According to r2SCAN, wurtzite boron nitride has a V/N of 6 A^3/atom. Measurements on BN (F-43m) find a volume of 5.91 Å³/atom (diffraction).
At the r2SCAN level, BiNi<sub>2</sub>Y<sub>5</sub> (I4/mcm) shows a V/N of 25 A^3/atom.
At the r2SCAN level, Sc4FeAl3 (Im-3m) shows a V/N of 19 A^3/atom.
According to r2SCAN, GaMn<sub>2</sub>C MAX phase (P6<sub>3</sub>/mmc) has a V/N of 11 A^3/atom.